According to r2SCAN, B substituting for C (4-fold site) in Zr2Al2Si2C5 (R-3m) (1 in 15) has a unit-cell parameter a of 3.293 angstrom, a lattice constant c of 40.80 angstrom, a doped-site bond distance d_avg, averaged over the 4 nearest neighbours of 1.933 angstrom and an atomic volume change ΔΩ/Ω0 of 1.227 %.
According to r2SCAN, vanadium incorporated on the Ca sublattice in K2NiF4-type Ca2O4Si (substituted fraction x = 1/10) has a unit-cell parameter a of 3.548 angstrom, a lattice constant c of 11.71 angstrom, a doped-site bond distance d_avg, averaged over the 9 nearest neighbours of 2.476 angstrom and an atomic volume change ΔΩ/Ω0 of -1.042 %.
According to r2SCAN, a Sb_Ru center in O2Ru (Pa-3) (substituted fraction x = 1/8) has a unit-cell parameter a of 4.872 angstrom, a doped-site bond distance d_avg, averaged over the 6 nearest neighbours of 2.011 angstrom and an atomic volume change ΔΩ/Ω0 of 2.130 %.
According to r2SCAN, ordered Hf0.6Zr0.4C (I4/mmm) has a unit-cell parameter a of 3.302 angstrom and a lattice constant c of 23.34 angstrom.
At the r2SCAN level, Cu3Ga (Pmmn) shows a unit-cell parameter a of 4.203 angstrom, a cell length b of 5.158 angstrom, a lattice constant c of 4.483 angstrom, a density of 8.897 g cm⁻³, a ⟨dNN⟩ of 2.573 angstrom and an average distance between Ga and its 12 nearest neighbours of 2.581 angstrom.
At the r2SCAN level, Mg2AuZn3 (R-3m) shows a unit-cell parameter a of 5.137 angstrom and a lattice constant c of 13.04 angstrom.
According to r2SCAN, Ge4La2MgRh3 (P-4m2) has a unit-cell parameter a of 4.314 angstrom and a lattice constant c of 10.44 angstrom.
At the HSE06 level, YbBr2 (Pbca) (remark: doubtful: two programs disagree under PBEsol) shows a unit-cell parameter a of 7.164 angstrom, a cell length b of 14.01 angstrom and a lattice constant c of 7.387 angstrom. Experimentally, it has a = 7.087 Å (powder X-ray diffraction, on the paper's own axes).
At the r2SCAN level, a Zn_Ag center in AgBaInMg2 (I4mm) (doped with 11.1% zinc) shows a unit-cell parameter a of 4.883 angstrom, a lattice constant c of 11.90 angstrom, a doped-site bond distance d_avg, averaged over the 5 nearest neighbours of 2.834 angstrom and an atomic volume change ΔΩ/Ω0 of -0.129 %.
At the r2SCAN level, a Bi_Sb center in Ni6SbSi (P4/mmm) (substituted fraction x = 1/4) shows a unit-cell parameter a of 3.611 angstrom, a lattice constant c of 7.126 angstrom, a doped-site bond distance d_avg, averaged over the 12 nearest neighbours of 2.646 angstrom and an atomic volume change ΔΩ/Ω0 of 1.103 %.
According to r2SCAN, Hf substituting for W in WAs2 (C2/m) (1 in 12) has a unit-cell parameter a of 9.132 angstrom, a cell length b of 3.370 angstrom, a lattice constant c of 7.716 angstrom, a doped-site bond distance d_avg, averaged over the 11 nearest neighbours of 2.862 angstrom and an atomic volume change ΔΩ/Ω0 of 1.260 %.
According to r2SCAN, Y2Pd5Ag (I4/mmm) has a unit-cell parameter a of 5.902 angstrom and a lattice constant c of 8.013 angstrom.
According to r2SCAN, WCoPt (Imm2) has a unit-cell parameter a of 2.702 angstrom, a cell length b of 3.702 angstrom and a lattice constant c of 8.181 angstrom.
At the r2SCAN level, a Nb_V center (site 1 of 2) in Cr5V3 (Cmmm) (substituted fraction x = 1/12) shows a unit-cell parameter a of 5.778 angstrom, a cell length b of 8.190 angstrom, a lattice constant c of 4.084 angstrom, a doped-site bond distance d_avg, averaged over the 8 nearest neighbours of 2.552 angstrom and an atomic volume change ΔΩ/Ω0 of 1.378 %.
According to HSE06+D3, S substituting for I in BeZnI4 (C2) (1 in 24) has a unit-cell parameter a of 6.047 angstrom, a cell length b of 6.374 angstrom, a lattice constant c of 11.89 angstrom, a doped-site bond distance d_avg, averaged over the 2 nearest neighbours of 2.182 angstrom and an atomic volume change ΔΩ/Ω0 of -1.812 %.
At the r2SCAN level, SrAl2As2 (P63/mmc) shows a unit-cell parameter a of 4.036 angstrom, a lattice constant c of 17.56 angstrom, a density of 3.906 g cm⁻³, a ⟨dNN⟩ of 2.658 angstrom and a shortest interatomic distance d_min of 2.539 angstrom.
At the r2SCAN level, a Mg_Ag center in Ag2ScSr (P4/mmm) (substituted fraction x = 1/16) shows a unit-cell parameter a of 3.612 angstrom, a lattice constant c of 7.501 angstrom, a doped-site bond distance d_avg, averaged over the 5 nearest neighbours of 3.049 angstrom and an atomic volume change ΔΩ/Ω0 of 1.160 %.
According to r2SCAN, Ge substituting for Sb (next to 6 Zr) in HfZrBiSb (P-3m1) (1 in 8) has a unit-cell parameter a of 4.137 angstrom, a lattice constant c of 13.59 angstrom, a doped-site bond distance d_avg, averaged over the 6 nearest neighbours of 2.658 angstrom and an atomic volume change ΔΩ/Ω0 of -1.053 %.
According to r2SCAN, GeLa2S5 (Pbam) has a unit-cell parameter a of 8.014 angstrom, a cell length b of 11.08 angstrom, a lattice constant c of 3.937 angstrom, a density of 4.851 g cm⁻³, a ⟨dNN⟩ of 2.596 angstrom and a shortest interatomic distance d_min of 2.401 angstrom. When GeLa2S5 (monoclinic, GeLa2S5 type, P21/c) is measured, the density is 4.55 g/cm³ (X-ray density).
According to r2SCAN, an Ir_Ru center in Ni7Ru (Fm-3m) (substituted fraction x = 1/4) has a unit-cell parameter a of 7.086 angstrom, a doped-site bond distance d_avg, averaged over the 12 nearest neighbours of 2.510 angstrom and an atomic volume change ΔΩ/Ω0 of 0.083 %.
According to r2SCAN, GeIn2MgN4 (I-42m) has a unit-cell parameter a of 4.838 angstrom and a lattice constant c of 9.294 angstrom.
According to r2SCAN, AlO3Sr (Pm-3m) has a unit-cell parameter a of 3.797 angstrom, a density of 4.932 g cm⁻³, a ⟨dNN⟩ of 2.056 angstrom and an average distance between Sr and its 12 nearest neighbours of 2.685 angstrom.
At the r2SCAN level, ScTe (P63/mmc) shows a unit-cell parameter a of 4.132 angstrom and a lattice constant c of 13.74 angstrom. In experiments on it, a = 4.097, c = 13.602 Å (293 K, diffraction).
At the PBEsol level, a Nb_Ta center in Co2CuTa (Fm-3m) (substituted fraction x = 1/8) shows a unit-cell parameter a of 5.772 angstrom, a doped-site bond distance d_avg, averaged over the 8 nearest neighbours of 2.499 angstrom and an atomic volume change ΔΩ/Ω0 of 0.005 %.